At the PET-OMat-S+D3(BJ) (machine-learned potential) level, GaAlN2 (space group Cm) shows a formation energy from the elements of -1.08 eV per atom.
According to PET-OMat-S (machine-learned potential), IrTe2 (space group Pnnm) has a formation energy from the elements of -0.23 eV per atom.
At the LDA+SOC level, LaScPb (space group I4/mmm) (remark: doubtful: it includes the strain energy of another functional's geometry) shows a formation energy from the elements of -0.49 eV per atom.
According to PET-OMAD-S (machine-learned potential), CsCl-type RuTi has a formation energy from the elements of -0.75 eV per atom. In experiments on it, the formation enthalpy is -154 kJ/mol (by calorimetry).
At the PBE+U level, Cs2RbNi3F9 (space group P63/mmc) shows a formation energy from the elements of -2.62 eV per atom.
At the DFT-PBEsol level, Fe2Co4InPb (space group R-3m) (remark: doubtful: it includes the strain energy of another functional's geometry) shows a formation energy from the elements of 0.22 eV per atom.
According to SevenNet-l3i5 (machine-learned potential), Ge2ZrTiO6 (space group Pmm2) has a formation energy from the elements of -2.19 eV per atom.
At the DFT-PBEsol level, CoPtNi2Si4 (space group Pm) shows a formation energy from the elements of -0.63 eV per atom.